Simulation summary

[r2SCAN] cubic TiCo4Al [F-43m]: ΔE_f = -0.15 eV per atom
[LDA] cubic MgMn2Se4 [Fd-3m], ferromagnetic: largest atomic spin magnetic moment = 2.102 μ_B
[LDA] CuAu-ordered Ga0.5Al0.5N [P-4m2]: ΔE_f = -1.45 eV per atom
[r2SCAN0] wurtzite CuI: calculated min. direct gap = 3.613 eV; vs experiment: CuI (sphalerite, F-43m): band gap = 3.06 eV (298 K)
[RPBE+D3] α-Ga, ε_biax = -3.6% in the (001) plane: calculated electronic band gap = 0.00 eV; vs experiment: unstrained Ga (Cmce): band gap = 0 eV (a metal, no gap)
[PBE] rhombohedral RuCo3Si4 [R3]: total magnetic moment per atom = 0.08 Bohr magnetons per atom
[r2SCAN] hexagonal Co2Ni2SiGe [P-6m2], at p = 8 GPa: near-Fermi-level density of states (DOS, window half-width ≈ 0.2 eV) = 0.650 states/eV per atom
[r2SCAN] Zr2MoRu3Si3 [Amm2], +1% uniaxial strain along [100]: near-Fermi-level density of states (DOS, window half-width ≈ 0.2 eV) = 0.541 states/eV per atom, elastic strain energy = 0.665 meV per atom, longitudinal stress in uniaxial tension (+) or compression (−) = 1.342 GPa
[PET-OMAD-S (machine-learned potential)] rhombohedral InCu3O2 [R-3m], at p = 5 GPa: volume = 14.2 Å³/atom
[PET-OMAD-S (machine-learned potential)] delafossite AgInO2, -3.6% (10-10) biaxial strain, out-of-plane dimension fixed (remark: without LO-TO splitting): highest Γ-point phonon frequency = 684 cm-1; vs experiment: unstrained AgInO2 (3-layer polytype, R-3m): highest zone-centre phonon = 614 cm⁻¹ (powder, Raman)
[PBEsol] InGaSSe, 2D sheet (remark: doubtful): ionization potential (IP) = 5.78 eV
[PBEsol] Cs2RbI3 [I4/mmm], +1.5% uniaxial strain along [001]: elastic strain energy = 0.840 meV per atom, longitudinal stress in uniaxial tension (+) or compression (−) = 0.334 GPa
[GW (G₀W₀@LDA)] rock-salt RbCl [Fm-3m]: calculated electronic band gap = 7.71 eV; vs experiment: band gap = 8.5 eV
[PBEsol] α-LiAlO2 [R-3m], -2.4% biaxial strain in the (0001) plane: calculated min. direct gap = 6.935 eV
[PBEsol] Cd3ZnSSe3 [Cm]: electron effective mass = 0.07 m₀
[PBE] ordered TiCl1.5Br1.5, 2D sheet (remark: doubtful): lowest optical phonon frequency at Γ (imaginary shown as negative) = -99.39 cm-1